Calculated properties

compound, space group, case, experiment, theory, remark, result
CoFe7N2, Fm-3m, -, -, r2SCAN, -, net magnetization 2.09 Bohr magnetons per atom
NiNaSi2O6, C2/c, -, -, r2SCAN, -, crystallographic density Dx 3.68 g/cc; energy above the convex hull of competing phases 68 meV per atom; cohesive energy 5.53 eV atom⁻¹
Rh2TiHf, I4/mmm, -, -, r2SCAN, -, bulk elastic modulus 193 GPa
WCuCs3SeS4, P21/m, -, -, r2SCAN+rVV10, -, net magnetization 0.00 Bohr magnetons per atom
In17CmAs6Se36, P1, -, -, r2SCAN+rVV10, -, ΔEf -0.56 eV atom⁻¹
YSc3Hf5Ge8Se24, Cm, -, -, r2SCAN+D4, -, crystallographic density Dx 5.87 g/cc; energy above the convex hull of competing phases 18 meV per atom; electronic density of states at the Fermi level N(EF) 0.13 per eV per atom
ZnPt6Ti, P4/mmm, -, -, r2SCAN, -, calculated band gap Eg 0.00 eV
BiLa3O3, P42/mnm, -, -, r2SCAN+rVV10, -, net magnetization 0.00 Bohr magnetons per atom
SrCa2Pb4S7, P1, -, -, r2SCAN+rVV10, -, ΔEf -1.44 eV atom⁻¹
Pt2CsTe3, R-3m, -, -, r2SCAN+rVV10, -, shear modulus 15 GPa; E-modulus 38 GPa
BN, F-43m, -, "BN (hexagonal (h-BN), P63/mmc): smallest direct gap 6.45 eV (film, doped, 300 K, photocurrent excitation spectroscopy)", r2SCAN, -, "calculated smallest direct band-gap energy Eg,dir 9.54 eV"
GaO, Imm2, -, -, r2SCAN, -, net magnetization 0.00 Bohr magnetons per atom
Rb3LaIrO6, P63/mmc, -, -, r2SCAN, -, atomic volume 19.7 Å³ per atom
Pd4RuV3, Pmmm, -, -, r2SCAN, -, bulk elastic modulus 191 GPa
CdLuBaPSe2, Cmcm, -, -, r2SCAN+rVV10, -, net magnetization 0.00 Bohr magnetons per atom
Li6MgTe4, P-4m2, "ion: H, by: interstitial, charge: 0, directions: 1", -, a learned potential (on structures that it relaxed and DFT didn't), -, "interstitial hydrogen diffusion barrier (MLIP, neutral supercell, easiest path) 0.14 eV"
Pd5S2, C2/c, -, -, RPBE, on (100), double-layer capacitance (RPBE) 13.2 μF/cm²; zero-charge potential calculated with the RPBE functional 0.37 V
BaSrGe, Pnma, (001) surface, -, r2SCAN, -, surface energy γ 0.52 J m-2
Cd14GeTe16, Pmm2, -, -, r2SCAN, -, high-frequency dielectric constant ε∞ 8.14
Mg2Ca7N6, C2/m, -, -, r2SCAN+U, -, "calculated smallest direct band-gap energy Eg,dir 2.49 eV"
BiAgRb2Se4, Fddd, -, -, r2SCAN+rVV10, -, net magnetization 0.00 Bohr magnetons per atom
MoVCuO6 (10-1), C2/m, -, -, r2SCAN+U+rVV10, -, surface energy γ 0.65 J m-2
Zr3Si3TeSe2, P4/nmm, -, -, r2SCAN+rVV10, -, calculated band gap Eg 0.00 eV
GaNi4Hf, F-43m, -, -, r2SCAN, -, bulk elastic modulus 196 GPa